DFT-PBEsol predicts that SnSiO₄ (No. 7) ((001)-plane biaxial strain: +2%, cell clamped out of plane) has a strain energy Es of 3.127 meV atom⁻¹ and a mean biaxial stress (tension positive) of 1.589 GPa.

hybrid DFT (HSE06) predicts that Ba8As4OH2 (I4/mmm) has a theoretical Eg of 1.20 eV.

DFT-PBEsol gives Ta₂O₅ (tantalum pentoxide) (No. 59) a theoretical minimum direct band gap of 2.978 eV. Measurements on Ta2O5 (Amm2) find a band gap of 4.0 eV (powder, diffuse reflectance).

MACE-MPA-0 (machine-learned potential) predicts that NbWAl₆ (No. 65) has a VRH shear modulus G of 100.3 GPa, a Young's modulus E in the Hill approximation of 248.5 GPa, a Voigt-Reuss-Hill Poisson ratio ν_VRH of 0.239, a speed of sound (longitudinal, polycrystalline) of 6.907 km/s, a vt (polycrystal) of 4.046 km/s and a Debye temperature from elastic wave velocities of 543.2 K.